First-principles data

With r2SCAN, we obtain for GaBNP (space group Pmc21) (-3.6% [100] uniaxial strain) an energy relative to the unstrained cell of 15.88 meV/atom and a uniaxial stress, positive in tension of -12.10 GPa. Calculations on CoIr4 (space group R-3m) with PET-OMat-S (machine-learned potential) (remark: without LO-TO splitting) yield a highest zone-center phonon of 256 cm-1. With r²SCAN+D3(BJ), we obtain for AuS2Cl (space group C2221) a lowest optical phonon at the zone centre (negative if imaginary) of 48.88 cm⁻¹. Calculations on InRh5CoMo (space group Pmmm) with r2SCAN yield a density of 11.37 g/cm³, a mean distance to the nearest neighbour of 2.674 Å, a lattice constant a of 3.735 Å, a lattice constant b of 5.500 Å, a lattice constant c of 5.575 Å and a mean distance from the In site to its 12 nearest neighbours of 2.762 Å. Calculations on Ti2VCN2 (space group Imm2) with PBEsol yield a density of states within about 0.2 eV of the Fermi level of 0.458 states/eV per atom, a shear modulus (Hill average) of 203.7 GPa, a Young's modulus (Hill average) of 498.6 GPa, a Drude plasma energy (mean over directions) of 5.581 eV, a resistivity times mean free path, ρλ (mean over directions) of 7.997 10⁻¹⁶ Ω m² and a Poisson's ratio (Hill average) of 0.224. Calculations on Zr3GaSc2N6 (space group C2/m) with r2SCAN yield a volume of 12 Å³/atom. Experimentally, BiNbO4 (P-1) has a band gap of 3.36 eV (powder, diffuse reflectance). With LC-ωPBE, we obtain for BiNbO4 (space group C2/c) a computed smallest direct gap of 8.959 eV, a shear modulus (Hill average) of 48.19 GPa, a Young's modulus (Hill average) of 131.1 GPa, a Poisson's ratio (Hill average) of 0.360, a longitudinal speed of sound in a polycrystal of 5.310 km/s and a transverse speed of sound in a polycrystal of 2.481 km/s. Calculations on Ta2HfAsP2 (space group Amm2) with PBEsol yield a resistivity at 300 K of 54 μΩ cm. Calculations on WNbTa4 (space group C2/m) (biaxially strained by -0.8% in the (010) plane) with optB86b-vdW yield a density of states within about 0.2 eV of the Fermi level of 1.145 states/eV per atom. Calculations on Cu2ThK2S4 (space group C2/m) (P = 6 GPa) with PET-OMat-S+D3(BJ) (machine-learned potential) yield a volume of 20 Å³/atom. With r2SCAN, we obtain for ordered Mg0.75Cd0.25Se (space group P-4m2) (remark: without LO-TO splitting) a highest zone-center phonon of 325 cm-1. With LDA, we obtain for InSn3O (space group Pm-3m) a bulk modulus of 70 GPa. With r2SCAN, we obtain for NiWB (space group Cmcm) (using the TaNiB cell parameters) a resistivity at 300 K of 19 μΩ cm. Calculations on CdAg2SiSeTe3 (space group Cm) with HISS yield a computed smallest direct gap of 1.480 eV, a shear modulus (Hill average) of 16.55 GPa, a Young's modulus (Hill average) of 44.41 GPa, a Poisson's ratio (Hill average) of 0.341, a longitudinal speed of sound in a polycrystal of 3.474 km/s and a transverse speed of sound in a polycrystal of 1.705 km/s. Calculations on AgCuGa (space group P-6m2) with SevenNet-0 (machine-learned potential) yield an elastic constant C44 of 7.86 GPa, a Poisson's ratio (Hill average) of 0.434, a longitudinal speed of sound in a polycrystal of 3.519 km/s, a transverse speed of sound in a polycrystal of 1.199 km/s and an elastic Debye temperature of 163.0 K. Calculations on Sc2Te2Se (space group Cc) (shear strain of +4.5% between the [010] and [001] directions) with HSE06 (remark: without LO-TO splitting) yield a highest zone-center phonon of 281 cm-1. Calculations on MgVO2 (space group C2/m) with LC-ωPBE yield a computed band gap of 8.7 eV. With r2SCAN, we obtain for Fr2PIBr4 (space group I4mm) an electron effective mass of 0.87 m_e. With r2SCAN, we obtain for Au3Ag3Pt2 (space group Fmmm) (remark: doubtful: the cell and its end members may not have kept one structure) an energy of mixing from PtAg3 and PtAu3 in the Pm-3m structure of -44.31 meV/atom. With LDA, we obtain for NaCa2AsO (space group P4/mmm) (remark: without LO-TO splitting) a highest zone-center phonon of 478 cm-1. With r2SCAN, we obtain for PdBaSi3 (space group I4mm) a resistivity at 300 K of 26 μΩ cm. With r2SCAN, we obtain for ordered In0.8Al0.2P0.6Sb0.4 (space group Imm2) (P = 2 GPa) a volume of 27 Å³/atom. Calculations on Sn2Pb3S5 (space group Immm) with HSE06 yield a computed smallest direct gap of 0.320 eV. Calculations on TaRuBi (space group F-43m) with SCAN+rVV10 yield an electron effective mass of 0.20 m_e. Calculations on Al2SbBi (space group I-42d) with revPBE0 yield a computed band gap of 1.8 eV. With PBEsol, we obtain for AlSrB2O6 (space group R-3) a computed band gap of 0.0 eV. Calculations on InZnSc (space group F-43m) with SevenNet-l3i5 (machine-learned potential) yield a shear modulus (Hill average) of 17.43 GPa, a Young's modulus (Hill average) of 47.77 GPa, an elastic constant C11 of 95.11 GPa, an elastic constant C12 of 44.36 GPa, an elastic constant C44 of 13.50 GPa and a Poisson's ratio (Hill average) of 0.370. Calculations on NbTi3Sb2P2 (space group P3m1) (-1.5% uniaxial strain along [0001]) with HSE06 yield a volume of 18 Å³/atom. With LAK, we obtain for ordered Cd0.5Zn0.5Se0.5Te0.5 (space group P3m1) a computed smallest direct gap of 0.763 eV. With HSE06, we obtain for ordered Mg0.25Cd0.5Zn0.25Te (space group Pmm2) a volume of 33 Å³/atom. Calculations on Cs2GeCl5Br (space group I4mm) (+0.8% [110] uniaxial strain) with HISS yield a computed smallest direct gap of 3.859 eV, an energy relative to the unstrained cell of 0.071 meV/atom and a uniaxial stress, positive in tension of 0.090 GPa. Calculations on Al3CuNi2 (space group Cmmm) with HSE06 yield a density of states within about 0.2 eV of the Fermi level of 0.209 states/eV per atom, a shear modulus (Hill average) of 75.73 GPa, a Young's modulus (Hill average) of 195.2 GPa, a Poisson's ratio (Hill average) of 0.289, a longitudinal speed of sound in a polycrystal of 6.549 km/s and a transverse speed of sound in a polycrystal of 3.569 km/s.